[r2SCAN+rVV10] YZrTe2 [P-3m1]: volume = 26.4 Å³/atom
[r²SCAN] monoclinic Na3CuTa4O12 [No. 6]: volume = 11.5 Å³/atom
[r²SCAN] tetragonal Ti2AlN [No. 129]: volume = 12.9 Å³/atom
[r²SCAN] tetragonal Mg2Ir2Be [No. 127]: volume = 15.1 Å³/atom
[r²SCAN] orthorhombic V2SiO4 [No. 74]: volume = 10.1 Å³/atom
[r²SCAN] cubic Sc3MgN [No. 221]: volume = 18.4 Å³/atom
[r²SCAN] D023 zirconium trialuminide [No. 139]: volume = 17.2 Å³/atom [lab value: volume 17.34 Å³/atom (diffraction)]
[r²SCAN] BiInHf2O8 [P2]: volume = 12.7 Å³/atom
[r²SCAN] HfTi2In [P4/mmm]: volume = 19.4 Å³/atom
[r2SCAN+rVV10] orthorhombic Sr2Cd2SbAsF2 [No. 51]: volume = 22.1 Å³/atom
[r²SCAN] rock salt zirconium(III) nitride [No. 225]: volume = 12.1 Å³/atom [lab value: volume 11.99 Å³/atom (diffraction)]
[r²SCAN] trigonal GaAl5O9 [No. 147]: volume = 8.7 Å³/atom
[r²SCAN] hexagonal ZrTaN2 [No. 194]: volume = 11.2 Å³/atom
[r2SCAN+rVV10] trigonal Ti3CN [No. 156]: volume = 11.6 Å³/atom
[GGA-PBEsol] orthorhombic SrCo2O4 [No. 62]: volume = 9.8 Å³/atom
[r²SCAN] Ta3MoNi2B4 [Pmm2]: volume = 10.8 Å³/atom